[PBE+D3(BJ)] BiSb₃Se₆ (space group R3m, rhombohedral): lattice parameter a = 4.054 angstrom, unit-cell edge length c = 56.28 angstrom
[DFT-PBEsol] NaAg₂ (space group P6/mmm, hexagonal), cadmium at the silver position (Cd(Ag)), 1 in 18: lattice parameter a = 4.863 angstrom, unit-cell edge length c = 2.813 angstrom, average distance from the dopant site to its 11 nearest neighbors = 3.018 angstrom, ΔV_atom/V_atom = 0.754 %
[DFT-PBEsol] W₄Mo (space group R-3m, rhombohedral), niobium at the molybdenum position (Nb(Mo)), 1 in 7: lattice parameter a = 4.460 angstrom, unit-cell edge length c = 13.65 angstrom, average distance from the dopant site to its 8 nearest neighbors = 2.744 angstrom, ΔV_atom/V_atom = 0.339 %
[PBE+D3(BJ)] CdI2-type tin diselenide: lattice parameter a = 3.840 angstrom, unit-cell edge length c = 6.010 angstrom, mass density = 5.985 g/cm3, average distance from each atom to its closest neighbor = 2.730 angstrom, mean spacing of neighbouring layers = 6.010 angstrom; vs observed: a = 3.807, c = 6.128 Å (diffraction), density = 6.01 g/cm³ (trigonal)
[DFT-PBEsol] Ga₃YN₄ (space group P-43m, cubic): lattice parameter a = 4.687 angstrom
[DFT-PBE] silicon carbide (SiC) (space group R-3m, rhombohedral): lattice parameter a = 3.097 angstrom, unit-cell edge length c = 16.02 angstrom
[DFT (r2SCAN)] BaSrHfTiO₆ (space group F-43m, cubic): lattice parameter a = 8.095 angstrom
[DFT-PBEsol] Ta₃Nb₅N₈ (space group P3m1, trigonal), carbon at the nitrogen position (C(N)) (site 7 of 8), 4.17% C: lattice parameter a = 2.935 angstrom, unit-cell edge length c = 22.89 angstrom, average distance from the dopant site to its 6 nearest neighbors = 2.216 angstrom, ΔV_atom/V_atom = 0.179 %
[DFT (r2SCAN)] CuMg (space group Pm-3m, cubic), gold at the magnesium position (Au(Mg)), 1 in 16: lattice parameter a = 3.108 angstrom, average distance from the dopant site to its 8 nearest neighbors = 2.685 angstrom, ΔV_atom/V_atom = -0.811 %
[DFT-PBE] WMoSi₄ (space group C2/m, monoclinic): lattice parameter a = 8.513 angstrom, b-axis lattice constant = 3.226 angstrom, unit-cell edge length c = 6.451 angstrom, mass density = 7.944 g/cm3, average distance from each atom to its closest neighbor = 2.612 angstrom, β (conventional cell) = 112.3 deg
[DFT (r2SCAN)] stannite Cu2HgGeS4 (space group I-42m): lattice parameter a = 5.510 angstrom, unit-cell edge length c = 10.49 angstrom; vs observed: a = 5.49 Å
[DFT-PBEsol] CuZnS₂ (space group P3m1, trigonal), gold at the copper position (Au(Cu)), under +2% of biaxial strain in the (0001) plane, 1 in 9: lattice parameter a = 3.741 angstrom, unit-cell edge length c = 6.136 angstrom, average distance from the dopant site to its 4 nearest neighbors = 2.416 angstrom, ΔV_atom/V_atom = 0.781 %
[DFT-PBE] In₂Al₃P₂As₃ (space group R3m, rhombohedral): lattice parameter a = 4.112 angstrom, unit-cell edge length c = 50.48 angstrom, mass density = 4.025 g/cm3, average distance from each atom to its closest neighbor = 2.475 angstrom, minimum nearest-neighbour distance = 2.372 angstrom
[DFT-PBE] CdZnSnGeO6 (space group R3), Al substituting for Sn, 1 in 4: lattice parameter a = 5.272 angstrom, unit-cell edge length c = 15.05 angstrom, average distance from the dopant site to its 6 nearest neighbors = 1.952 angstrom, ΔV_atom/V_atom = -4.822 %
[DFT-PBEsol] E-phase TiNiSi: lattice parameter a = 6.091 angstrom, b-axis lattice constant = 3.627 angstrom, unit-cell edge length c = 6.951 angstrom, mass density = 5.825 g/cm3, average distance from each atom to its closest neighbor = 2.375 angstrom, minimum nearest-neighbour distance = 2.283 angstrom; vs observed: a = 6.139 Å (powder, Guinier X-ray diffraction, on the paper's own axes)
[DFT (r2SCAN)] W2MoGeSi5 (space group Cm): lattice parameter a = 7.870 angstrom, b-axis lattice constant = 4.565 angstrom, unit-cell edge length c = 7.898 angstrom
[DFT-PBE] HfZr2N3 (space group I4/mmm), W substituting for Hf, 1 in 5: lattice parameter a = 3.228 angstrom, unit-cell edge length c = 13.68 angstrom, average distance from the dopant site to its 6 nearest neighbors = 2.295 angstrom, ΔV_atom/V_atom = -0.900 %
[DFT-PBEsol] yttrium orthoaluminate (YAlO₃) (space group R-3c, rhombohedral): lattice parameter a = 5.261 angstrom, unit-cell edge length c = 12.61 angstrom, mass density = 5.405 g/cm3, average distance from each atom to its closest neighbor = 1.957 angstrom, minimum nearest-neighbour distance = 1.889 angstrom; vs observed: YAlO3 (perovskite, Pnma): density = 5.37 g/cm³ (single crystal)
[DFT (r2SCAN)] WMo₃N₄ (space group Cm, monoclinic): lattice parameter a = 10.03 angstrom, b-axis lattice constant = 5.715 angstrom, unit-cell edge length c = 5.636 angstrom
[DFT-PBEsol] Ca₂AuN (space group P2₁/m, monoclinic): lattice parameter a = 3.513 angstrom, b-axis lattice constant = 4.862 angstrom, unit-cell edge length c = 9.131 angstrom
[DFT-PBEsol] cubic double perovskite Ba₂ScTaO₆: lattice parameter a = 8.219 angstrom, mass density = 7.137 g/cm3, average distance from each atom to its closest neighbor = 2.191 angstrom, average distance from Ba to its 12 nearest neighbors = 2.906 angstrom; vs observed: a = 8.226 Å (powder, synchrotron X-ray diffraction)
[DFT-PBEsol] stannite-type CZTS, gallium at the tin position (Ga(Sn)), 1 in 4: lattice parameter a = 5.341 angstrom, unit-cell edge length c = 10.77 angstrom, ΔV_atom/V_atom = -1.534 %
[PBE+D3(BJ)] Sn₄S₅Se₃ (space group Pm, monoclinic), niobium at the tin position (Nb(Sn)) (site 1 of 4), 25% Nb: lattice parameter a = 6.516 angstrom, b-axis lattice constant = 3.678 angstrom, unit-cell edge length c = 11.63 angstrom, average distance from the dopant site to its 6 nearest neighbors = 2.530 angstrom, ΔV_atom/V_atom = -2.107 %
[DFT-PBEsol] AuCuAl₄ (space group I422, tetragonal): lattice parameter a = 6.153 angstrom, unit-cell edge length c = 5.067 angstrom, mass density = 6.379 g/cm3, average distance from each atom to its closest neighbor = 2.614 angstrom, minimum nearest-neighbour distance = 2.533 angstrom
[DFT-PBEsol] grattarolaite (Fe3PO7) (space group R3m) (remark: not the ground state): lattice parameter a = 8.050 angstrom, unit-cell edge length c = 6.919 angstrom; vs observed: a = 7.994, c = 6.855 Å (grattarolaite)
[DFT-PBE] PtPdSi₂ (space group P2₁/m, monoclinic): lattice parameter a = 5.641 angstrom, b-axis lattice constant = 3.562 angstrom, unit-cell edge length c = 6.062 angstrom, mass density = 9.754 g/cm3, average distance from each atom to its closest neighbor = 2.448 angstrom, β (conventional cell) = 90.13 deg
[DFT-PBEsol] CsKS (space group F-43m, cubic): lattice parameter a = 7.713 angstrom, mass density = 2.954 g/cm3, average distance from each atom to its closest neighbor = 3.340 angstrom, minimum nearest-neighbour distance = 3.340 angstrom
[DFT-PBEsol] Ti₂TaCo₆Al₃ (space group Pmm2, orthorhombic): lattice parameter a = 3.353 angstrom, b-axis lattice constant = 3.900 angstrom, unit-cell edge length c = 11.37 angstrom, mass density = 7.945 g/cm3, average distance from each atom to its closest neighbor = 2.470 angstrom, average distance from Ti to its 12 nearest neighbors = 2.596 angstrom
[DFT (r2SCAN)] LaIrGe (space group I4₁md, tetragonal): lattice parameter a = 4.378 angstrom, unit-cell edge length c = 14.22 angstrom
[PBE+D3(BJ)] TiMoS₂Se₂ (space group P3m1, trigonal), antimony at the titanium position (Sb(Ti)), 1 in 4: lattice parameter a = 3.318 angstrom, unit-cell edge length c = 12.28 angstrom, average distance from the dopant site to its 6 nearest neighbors = 2.652 angstrom, ΔV_atom/V_atom = 2.855 %
[DFT-PBEsol] Mn2V2O7 (space group C2/m): lattice parameter a = 6.241 angstrom, b-axis lattice constant = 8.631 angstrom, unit-cell edge length c = 5.009 angstrom, mass density = 4.066 g/cm3, average distance from each atom to its closest neighbor = 1.795 angstrom, β (conventional cell) = 101.4 deg; vs observed: a = 6.71, b = 8.726, c = 4.97 Å (on the paper's own axes), density = 3.79 g/cm³ (thortveitite type, pycnometry)
[DFT-PBE] GaAlO₃ (space group R-3, rhombohedral), zinc at the aluminum position (Zn(Al)), 12.5% Zn: lattice parameter a = 4.954 angstrom, unit-cell edge length c = 13.45 angstrom, average distance from the dopant site to its 6 nearest neighbors = 2.067 angstrom, ΔV_atom/V_atom = 1.376 %